First-principles data

NiLaGe₂(001) surface (space group Cmcm, #63), 6.3 Å film; DFT (PBEsol); workfunction 3.89 eV
Ti3Mo5 (space group C2/m), (010) surface, 11.2 Å film; vdW-DF3-opt1 (remark: doubtful: it includes the strain energy of another functional's geometry); specific surface energy 2.62 J/m²
PbCaBa₂Se₄ (space group P2/m, #10); DFT (r2SCAN) (remark: doubtful); electron effective mass m* 0.46 m0
HfTe₂Cl₂(001) surface (space group C2/m, #12), 12.9 Å film; hybrid DFT (HSE06); calculated smallest direct gap 1.095 eV
GaNi₂Pt (space group I4̄m2, #119), neutral Ga antisite on the Pt site, 32-atom cell; DFT (r2SCAN); density of electronic states g(E) within roughly 0.4 eV on either side of the Fermi level 0.940 states/eV per atom
Ga₂In₂Ca₄PN₃ (space group I4mm, #107); hybrid DFT (HSE06) (remark: doubtful); density of electronic states g(E) within roughly 0.4 eV on either side of the Fermi level 0.120 states/eV per atom
thortveitite-type manganese(II) pyroarsenate(110) surface, 15.7 Å film; DFT (r2SCAN) (remark: not the ground state); specific surface energy 0.50 J/m²
ReCs₃O₄ (space group I4̄2m, #121); DFT (r2SCAN); a-axis lattice constant 6.791 Å; unit cell dimension c 8.350 Å
MgCu2F8 (space group I422), Au substituting for Cu, 1 in 8; hybrid DFT (HSE06); calculated largest energy gap near the Fermi level 2.668 eV; calculated energy gap between occupied and unoccupied states 2.668 eV
Ba₅Ge₂Bi (space group I4/mcm, #140), neutral Ba interstitial, 32-atom cell; DFT (r2SCAN); maximum host-atom displacement 0.680 Å
MgHgS2 (space group Pmc21), (110) surface, 10.6 Å film; r2SCAN+rVV10; VBM depth below vacuum 6.29 eV
MnCO3 (space group P2/c), Sn substituting for C, 1 in 6; DFT (r2SCAN) (remark: not the ground state); substitution energy 1.33 eV
AlBaBO₃F₂ (space group P6₃/m, #176), neutral F vacancy, 48-atom cell; hybrid DFT (HSE06); calculated largest energy gap near the Fermi level 4.964 eV; calculated energy gap between occupied and unoccupied states 1.875 eV; net magnetic moment of the simulation cell (spin only) 1 μB; highest spin moment of any atom 0.038 μB; vs measured: undoped AlBaBO3F2 (P-62c): optical gap 7.52 eV (UV absorption edge)
orthorhombic copper metagermanate; LDA+U (remark: not the ground state); calculated largest energy gap near the Fermi level 1.638 eV; calculated energy gap between occupied and unoccupied states 1.638 eV; vs measured: optical gap 3.5 eV (roughly, at an unstated temperature, from the absorption edge)
YLaK₂O₄ (space group P2/m, #10), Rb-for-K substitution (site 2 of 2), 1 in 8; DFT (PBEsol); substitution energy 0.27 eV
In₂Sc₆N (space group Fm3̄m, #225), neutral N vacancy, 36-atom cell, from the pure elements; optB88-vdW (remark: doubtful: it includes the strain energy of another functional's geometry); E_f 5.04 eV